Computed values

At the LDA level, CdAg₂SiSSe₃ [Cm, monoclinic] (remark: doubtful: the gap is so narrow that the bands may be inverted) shows an electron band mass of 0.08 m0.
According to HSE06, GaAgIrTi [F4̄3m, cubic] has a calculated VBM–CBM gap of 0.0 eV.
According to r2SCAN, Al4P2AsSb [Amm2] (-1.5% biaxial strain in the (001) plane) has a calculated smallest direct gap of 0.904 eV.
At the r2SCAN level, AlCd₂NaSe₃S [Cm, monoclinic] shows a V/N of 27 Å³ per atom.
According to PBEsol, Nb₅Hf₂ [R3̄m, rhombohedral] has a V/N of 18 Å³ per atom.
At the TASK level, Cu₃AsTe₂Se₂ [C2, monoclinic] (+3% uniaxial strain along [001]) shows a DOS near E_F (about ±0.2 eV) of 0.261 states/eV per atom.
According to HSE06, MoCr₂Nb₂Ta [Cmmm, orthorhombic] has a calculated VBM–CBM gap of 0.0 eV.
According to MACE-MPA-0 (machine-learned potential), chalcopyrite MgSiAs₂ has a V/N of 24 Å³ per atom.
At the SevenNet-0 (machine-learned potential) level, Ta₄CO [C2/m, monoclinic] shows a lowest q = 0 optical phonon frequency ν_opt (minus sign if imaginary) of 74.68 cm-1.
According to TASK, ordered Mg₀.₄Cd₀.₂Zn₀.₄S [I4̄m2, tetragonal] (-1.5% biaxial strain in the (001) plane) has a calculated smallest direct gap of 4.012 eV.
At the r2SCAN level, wolframite-type MoNiO₄ (+2.4% uniaxial strain along [100]) (remark: not the ground state) shows a lowest q = 0 optical phonon frequency ν_opt (minus sign if imaginary) of 105.6 cm-1.
At the LDA level, Cd₂CaAs₂ [P3̄m1, trigonal] (remark: without LO-TO splitting) shows a maximum zone-center phonon frequency (no LO-TO splitting) of 192 cm-1.
At the PBEsol level, Hg₃STe₂ [C2, monoclinic] shows a V/N of 28 Å³ per atom.
According to r2SCAN, In3Ga2As5 [R3m] (+3% biaxial strain in the (0001) plane) has a ΔE vs. the undeformed cell of 17.96 meV/atom and an average in-plane normal stress (+ tensile, − compressive) of 3.494 GPa.
At the PBEsol level, YRb₂SbTe₄ [P2/m, monoclinic] (remark: doubtful) shows an electron band mass of 0.20 m0.
According to rVV10, Pb₂CdAs₂ [R3̄m, rhombohedral] (on the lattice of CdSn2As2) (remark: without LO-TO splitting) has a maximum zone-center phonon frequency (no LO-TO splitting) of 160 cm-1.
At the PBEsol level, BaIrSiO6 [P312] (+2% uniaxial strain along [11-20], other dimensions held) (remark: doubtful) shows a lowest q = 0 optical phonon frequency ν_opt (minus sign if imaginary) of 79.08 cm-1.
In the lab, HfAu2In (Fm-3m) shows a volume of 17.28 Å³/atom (diffraction). At the AM05 level, HfAu2In [Fm-3m] shows a V/N of 19 Å³ per atom.
According to HSE06, AlSc₂YN₄ [R3̄m, rhombohedral] has a V/N of 11 Å³ per atom.
Experimentally, MgSe (halite type, Fm-3m) at ambient pressure has a density of 4.27 g/cm³. Experimentally, MgSe (rock salt, Fm-3m) at ambient pressure has a = 5.462 Å. At the r2SCAN level, rock-salt MgSe (at 1.5 GPa) shows a cell length a of 5.425 Å, a D_calc of 4.297 g/cm3, an average nearest-neighbor distance of 2.712 Å, a min. Se–1NN distance of 2.712 Å, a maximum first-shell Se–neighbour separation r_max of 2.712 Å and a change in cell volume of -2.122 %.
At the AM05 level, PtAl5 [C2/m] shows a DOS near E_F (about ±0.2 eV) of 0.332 states/eV per atom, a ħω_p (directional average) of 6.980 eV and a ρ_0λ averaged over transport directions of 10.23 10⁻¹⁶ Ω m².
At the AM05 level, PtNb₂ [I4/mcm, tetragonal] shows a V/N of 17 Å³ per atom.
According to r2SCAN, Al₃MgBa [I4̄m2, tetragonal] has a V/N of 25 Å³ per atom.
According to TASK, SnSi₂Ge₃ [Cm, monoclinic] has a hole effective mass (harmonic mean over directions) of 0.130 m0.
At the MS2 level, Na₂PH [I4mm, tetragonal] shows a ΔH_f of -0.4 eV/atom.
At the PBEsol+U level, CdAg₂GeSe₂S₂ [P1, triclinic] shows a hole effective mass (harmonic mean over directions) of 0.234 m0.
At the PET-OMAD-S+D3(BJ) (machine-learned potential) level, HfSiC2 [P63mc] shows a B_0 of 176 GPa.
According to PET-OMat-S (machine-learned potential), CdZnTe2 [Pmm2] (-2% biaxial strain in the (001) plane) has a lowest q = 0 optical phonon frequency ν_opt (minus sign if imaginary) of 27.92 cm-1.
According to PBEsol, ordered MgPb₂Te₀.₅S₀.₅Se₂ [C2/m, monoclinic] has an electron band mass of 0.19 m0.
According to PET-OMat-S (machine-learned potential), ordered TiP₀.₂₅Sb₀.₇₅ [Cmmm, orthorhombic] has a V/N of 20 Å³ per atom.
According to r2SCAN, Lu₄SrBa₂O₉ [R3, rhombohedral] has a V/N of 16 Å³ per atom.
At the r2SCAN level, BeCN₂ [I4̄m2, tetragonal] (-1% uniaxial strain along [001]) shows a calculated VBM–CBM gap of 4.1 eV.